DFT results

Calculations on Sc₃HfAg₄ (P4/mmm) with BLYP yield a volume of 21.0 Å^3/atom.

Calculations on Hf₃Ru₂Ni (I4/mmm) (67% unlike-species pairs, I4/mmm ordering) with MACE-MPA-0 (machine-learned potential) yield a volume of 16.8 Å^3/atom.

Calculations on Ag2SiS3 (P21/c) (+1% biaxial strain in the (001) plane) with SevenNet-0 (machine-learned potential) yield a volume of 22.7 Å^3/atom.

Calculations on HfTi₃Si₂Ge₂ (Pm) ([001] axis strained uniaxially by +1.5%) with DFT-r2SCAN yield a volume of 16.0 Å^3/atom.

With HSE03, we obtain for Ag8In3Sn (R3m) a volume of 20.6 Å^3/atom.

Calculations on CuBSSe (Cc) (+1.6% biaxial strain in the (100) plane) with DFT-HSE06 yield a volume of 15.8 Å^3/atom.

Calculations on Rb₂MoWCl₁₂ (R3̄m) (under biaxial strain of +3% in the (0001) plane) with PET-OMat-S (machine-learned potential) yield a volume of 32.3 Å^3/atom.

Calculations on Pt₃SSe₅ (P31m) with CHGNet 0.3.0+D3(BJ) (machine-learned potential) (remark: doubtful: it relaxed to a cell whose proportions differ from the given one's by over 8%) yield a volume of 18.9 Å^3/atom.

Calculations on PbZn3S2Se2 (Cmm2) with DFT-r2SCAN yield a volume of 23.7 Å^3/atom.

Calculations on Sc₃In₃TiSe₈ (R3̄m) with BEEF-vdW yield a volume of 27.2 Å^3/atom.

With DFT-PBEsol, we obtain for Ca2PdCuP2 (P-6m2) (-1% biaxial strain in the (0001) plane) a volume of 18.5 Å^3/atom.

Calculations on Mo4GaGeC2 (P-6m2) with DFT-PBEsol yield a volume of 13.0 Å^3/atom.

With rev-vdW-DF2, we obtain for Hf₂Te₃SCl₄ (Cm) a volume of 26.7 Å^3/atom.

With MS2, we obtain for Cd₃HgS₃Te (P3m1) (pressurized to 4 GPa) a volume of 25.9 Å^3/atom.

With DFT (LDA), we obtain for TaCuTe₅ (Cmcm) a volume of 26.0 Å^3/atom.

Calculations on Zn₄S₂SeTe (P3m1) ([0001] axis strained uniaxially by -2%) with DFT-PBEsol yield a volume of 21.8 Å^3/atom.

With SevenNet-0 (machine-learned potential), we obtain for alpha-Zn₃P₂ a volume of 18.9 Å^3/atom. Experimentally, Zn3P2 (P42/nmc) has a volume of 18.59 Å³/atom (diffraction).

Calculations on Ni₅FeCo₄ (P4/mmm) with SOGGA yield a volume of 10.6 Å^3/atom.

With DFT-r2SCAN, we obtain for RuAg₇ (I4/mmm) a volume of 17.0 Å^3/atom.

Calculations on Pb2SeTe (P3m1) with DFT-PBEsol yield a volume of 38.6 Å^3/atom.

Calculations on Ti₇Te (Fm3̄m) (pressurized to 9 GPa) with GFN1-xTB (tight binding) yield a volume of 17.2 Å^3/atom.

Calculations on thiogallate-type CdAl₂Se₄ with DFT-r2SCAN yield a volume of 26.0 Å^3/atom. Experimentally, CdAl2Se4 (I-4) has a volume of 25.20 Å³/atom (diffraction).

With MACE-MPA-0 (machine-learned potential), we obtain for Mg₄Ta₂O₉ (P3̄c1) (17% unlike-species pairs, P3̄c1 ordering) a volume of 12.0 Å^3/atom. When Mg4Ta2O9 (P-3c1) is measured, the volume is 10.82 Å³/atom (diffraction).

Calculations on Ti₆Fe₅Al (Immm) (pressurized to 12 GPa) with MACE-MPA-0 (machine-learned potential) yield a volume of 12.6 Å^3/atom.